Simulation summary

r²SCAN predicts that rhombohedral ordered CuSi0.5Ge0.5AsS (R3m, No. 160) (1 + 1 superlattice) has a density of 4.698 g/cc, a mean nearest-neighbour (NN) spacing of 2.249 Å, a cell length a of 3.807 Å, a lattice parameter c of 37.31 Å, an average distance from Ge to its 4 nearest neighbors of 2.392 Å and an average distance from Si to its 4 nearest neighbors of 2.342 Å.

r²SCAN gives hexagonal AuGeLa2SiZn (P-6m2, No. 187) (1 + 1 superlattice) a density of 7.579 g/cc, a mean nearest-neighbour (NN) spacing of 2.748 Å, a cell length a of 4.306 Å, a lattice parameter c of 8.744 Å, an average distance from Si to its 3 nearest neighbors of 2.486 Å and an average distance from Ge to its 3 nearest neighbors of 2.486 Å.

HSE predicts that monoclinic ordered Hg0.5Cd0.5S (Cm, No. 8) has a density of 6.066 g/cc, a mean nearest-neighbour (NN) spacing of 2.555 Å, a cell length a of 13.87 Å, a b of 4.182 Å, a lattice parameter c of 7.231 Å and a β (conventional cell) of 100.0 degrees.

r²SCAN predicts that Pt2InGaSi2 (P-4m2) (1 + 1 superlattice) has a density of 9.855 g/cc, a mean nearest-neighbour (NN) spacing of 2.543 Å, a cell length a of 4.160 Å, a lattice parameter c of 6.143 Å, an average distance from Ga to its 10 nearest neighbors of 2.890 Å and an average distance from In to its 10 nearest neighbors of 2.890 Å.

GGA-PBEsol gives tetragonal AgCo4Cu (P4/mmm, No. 123) (1 + 1 superlattice) a density of 9.671 g/cc, a mean nearest-neighbour (NN) spacing of 2.414 Å, a cell length a of 2.599 Å, a lattice parameter c of 10.35 Å, an average distance from Ag to its 12 nearest neighbors of 2.687 Å and an average distance from Cu to its 12 nearest neighbors of 2.534 Å.

r²SCAN gives tetragonal CuFeNb4 (P4/mbm, No. 127) (2 + 2 superlattice) a density of 8.634 g/cc, a mean nearest-neighbour (NN) spacing of 2.577 Å, a cell length a of 6.141 Å, a lattice parameter c of 10.02 Å, an average distance from Fe to its 10 nearest neighbors of 2.597 Å and an average distance from Cu to its 10 nearest neighbors of 2.614 Å.

GGA-PBEsol predicts that monoclinic CCoFe (P2/m, No. 10) (1 + 1 superlattice) has a density of 7.882 g/cc, a mean nearest-neighbour (NN) spacing of 1.884 Å, a cell length a of 4.299 Å, a b of 2.827 Å, a lattice parameter c of 4.396 Å and a β (conventional cell) of 90.70 degrees.

HSE predicts that rhombohedral AlGaO3 (R3c, No. 161) has a density of 5.317 g/cc, a mean nearest-neighbour (NN) spacing of 1.878 Å, a cell length a of 4.873 Å, a lattice parameter c of 13.19 Å and an average distance from Ga to its 6 nearest neighbors of 1.997 Å.

HSE predicts that orthorhombic AsGeMgSb (I212121, No. 24) (3 + 3 superlattice) has a density of 4.390 g/cc, a mean nearest-neighbour (NN) spacing of 2.572 Å, a cell length a of 6.173 Å, a b of 6.219 Å, a lattice parameter c of 34.71 Å and an average distance from As to its 4 nearest neighbors of 2.558 Å.

GGA-PBEsol predicts that tetragonal FeMnSiV (I-4m2, No. 119) (3 + 3 superlattice) (remark: doubtful) has a density of 6.918 g/cc, a mean nearest-neighbour (NN) spacing of 2.449 Å, a cell length a of 4.033 Å, a lattice parameter c of 16.80 Å, an average distance from Mn to its 8 nearest neighbors of 2.459 Å and an average distance from Fe to its 8 nearest neighbors of 2.451 Å.

r²SCAN predicts that Ni3HgAlGa (Pmmm) (1 + 1 superlattice) has a density of 10.09 g/cc, a mean nearest-neighbour (NN) spacing of 2.502 Å, a cell length a of 2.935 Å, a b of 5.753 Å, a lattice parameter c of 9.225 Å and an average distance from Al to its 8 nearest neighbors of 2.463 Å.

r²SCAN gives rhombohedral Ag3Mg3Pt2 (R-3m, No. 166) (1 + 1 superlattice) a density of 9.774 g/cc, a mean nearest-neighbour (NN) spacing of 2.833 Å, a cell length a of 5.816 Å, a lattice parameter c of 13.69 Å, an average distance from Ag to its 12 nearest neighbors of 2.870 Å and an average distance from Mg to its 12 nearest neighbors of 2.870 Å.

r²SCAN predicts that tetragonal CuSe2Tl (I-42d, No. 122) has a density of 6.878 g/cc, a mean nearest-neighbour (NN) spacing of 2.488 Å, a cell length a of 5.891 Å, a lattice parameter c of 11.85 Å and an average distance from Tl to its 4 nearest neighbors of 2.721 Å. In experiments on it, the density is 7.11 g/cm³ (chalcopyrite, L.T.) and a = 5.844, c = 11.65 Å (chalcopyrite, L.T., 298 K).

r²SCAN gives orthorhombic HfPbSn (Amm2, No. 38) (1 + 1 superlattice) a density of 11.71 g/cc, a mean nearest-neighbour (NN) spacing of 3.035 Å, a cell length a of 4.293 Å, a b of 4.209 Å, a lattice parameter c of 15.84 Å and an average distance from Sn to its 12 nearest neighbors of 3.268 Å.

r²SCAN predicts that YbPdSb (F-43m) has a density of 9.382 g/cc, a mean nearest-neighbour (NN) spacing of 2.846 Å, a cell length a of 6.574 Å and an average distance from Pd to its 8 nearest neighbors of 2.846 Å. As measured, it has a = 6.456 Å (X-ray diffraction).

r²SCAN gives Sc2Ti2GaGe (P4mm) (1 + 1 superlattice) a density of 4.801 g/cc, a mean nearest-neighbour (NN) spacing of 2.782 Å, a cell length a of 3.917 Å, a lattice parameter c of 7.393 Å, an average distance from Ge to its 9 nearest neighbors of 2.807 Å and an average distance from Ga to its 9 nearest neighbors of 2.811 Å.

r²SCAN gives monoclinic CuHf2Pd (P21/m, No. 11) (4 + 4 superlattice) a density of 12.55 g/cc, a mean nearest-neighbour (NN) spacing of 2.696 Å, a cell length a of 6.308 Å, a b of 3.333 Å, a lattice parameter c of 13.26 Å and a β (conventional cell) of 90.20 degrees.

r²SCAN predicts that Cu3Au-type PbPt3 has a density of 19.12 g/cc, a mean nearest-neighbour (NN) spacing of 2.898 Å, a cell length a of 4.098 Å and an average distance from Pb to its 12 nearest neighbors of 2.898 Å. As measured, it has a = 4.05 Å (AuCu3 I type (L1_2)).

r²SCAN predicts that tetragonal AlCdRh4TiZn (P4/mmm, No. 123) (3 + 3 superlattice) has a density of 9.618 g/cc, a mean nearest-neighbour (NN) spacing of 2.638 Å, a cell length a of 4.307 Å, a lattice parameter c of 18.55 Å, an average distance from Zn to its 8 nearest neighbors of 2.618 Å and an average distance from Cd to its 8 nearest neighbors of 2.684 Å.

r²SCAN predicts that orthorhombic Ru2Ta5V5 (Pmmm, No. 47) (1 + 1 superlattice) has a density of 12.36 g/cc, a mean nearest-neighbour (NN) spacing of 2.662 Å, a cell length a of 4.327 Å, a b of 4.459 Å, a lattice parameter c of 9.479 Å and an average distance from V to its 8 nearest neighbors of 2.705 Å.

r²SCAN gives orthorhombic NiRh2W (Amm2, No. 38) a density of 13.96 g/cc, a mean nearest-neighbour (NN) spacing of 2.617 Å, a cell length a of 4.270 Å, a b of 5.384 Å, a lattice parameter c of 9.280 Å and an average distance from W to its 12 nearest neighbors of 2.661 Å.

r²SCAN predicts that tetragonal CNO2Ti4 (P4/mmm, No. 123) (1 + 1 superlattice) has a density of 5.305 g/cc, a mean nearest-neighbour (NN) spacing of 2.127 Å, a cell length a of 3.019 Å, a lattice parameter c of 8.567 Å, an average distance from C to its 6 nearest neighbors of 2.130 Å and an average distance from N to its 6 nearest neighbors of 2.145 Å.

GGA-PBEsol gives Sc2NiPd (P4/mmm) (2 + 2 superlattice) a density of 6.469 g/cc, a mean nearest-neighbour (NN) spacing of 2.756 Å, a cell length a of 3.181 Å, a lattice parameter c of 12.94 Å, an average distance from Pd to its 8 nearest neighbors of 2.813 Å and an average distance from Ni to its 8 nearest neighbors of 2.729 Å.

r²SCAN gives monoclinic CCd2SiTi4 (P2/c, No. 13) (2 + 2 superlattice) a density of 5.570 g/cc, a mean nearest-neighbour (NN) spacing of 2.357 Å, a cell length a of 7.560 Å, a b of 6.845 Å, a lattice parameter c of 5.509 Å and a β (conventional cell) of 107.3 degrees.

GGA-PBEsol predicts that tetragonal ordered Zr0.5Ti0.5MnCoGa (P-4m2, No. 115) (2 + 2 superlattice) has a density of 8.155 g/cc, a mean nearest-neighbour (NN) spacing of 2.541 Å, a cell length a of 4.173 Å, a lattice parameter c of 11.84 Å, an average distance from Ti to its 8 nearest neighbors of 2.523 Å and an average distance from Zr to its 8 nearest neighbors of 2.595 Å.

r²SCAN predicts that tetragonal AgLiMgY (I-4m2, No. 119) (3 + 3 superlattice) has a density of 4.340 g/cc, a mean nearest-neighbour (NN) spacing of 3.018 Å, a cell length a of 4.991 Å, a lattice parameter c of 21.01 Å, an average distance from Mg to its 8 nearest neighbors of 3.063 Å and an average distance from Li to its 8 nearest neighbors of 3.035 Å.

GGA-PBEsol predicts that tetragonal ordered Mg0.5Zn0.5O (P4/mmm, No. 123) (1 + 1 superlattice) has a density of 5.290 g/cc, a mean nearest-neighbour (NN) spacing of 2.119 Å, a cell length a of 3.002 Å, a lattice parameter c of 4.237 Å, an average distance from Mg to its 6 nearest neighbors of 2.122 Å and an average distance from Zn to its 6 nearest neighbors of 2.122 Å.

GGA-PBEsol gives orthorhombic AuPt4Ru (Amm2, No. 38) a density of 19.73 g/cc, a mean nearest-neighbour (NN) spacing of 2.706 Å, a cell length a of 4.587 Å, a b of 2.737 Å, a lattice parameter c of 14.46 Å and an average distance from Au to its 12 nearest neighbors of 2.804 Å.

GGA-PBEsol predicts that BaCaAu6Ga2 (P4mm) (2 + 2 superlattice) has a density of 11.36 g/cc, a mean nearest-neighbour (NN) spacing of 2.689 Å, a cell length a of 4.502 Å, a lattice parameter c of 21.62 Å, an average distance from Ba to its 18 nearest neighbors of 3.589 Å and an average distance from Ca to its 18 nearest neighbors of 3.505 Å.

r²SCAN gives rhombohedral ordered Zn0.5Cd0.5CN2 (R-3m, No. 166) (1 + 1 superlattice) a density of 4.483 g/cc, a mean nearest-neighbour (NN) spacing of 1.492 Å, a cell length a of 3.390 Å, a lattice parameter c of 28.78 Å, an average distance from Cd to its 6 nearest neighbors of 2.336 Å and an average distance from Zn to its 6 nearest neighbors of 2.227 Å.

r²SCAN gives TaCu2Pd (Pmmn) a density of 12.38 g/cc, a mean nearest-neighbour (NN) spacing of 2.626 Å, a cell length a of 4.420 Å, a b of 5.523 Å, a lattice parameter c of 4.554 Å and an average distance from Cu to its 12 nearest neighbors of 2.698 Å.

HSE gives monoclinic As2CCsK (C2/m, No. 12) (2 + 2 superlattice) a density of 2.961 g/cc, a mean nearest-neighbour (NN) spacing of 2.334 Å, a cell length a of 7.491 Å, a b of 7.325 Å, a lattice parameter c of 14.06 Å and a β (conventional cell) of 103.9 degrees.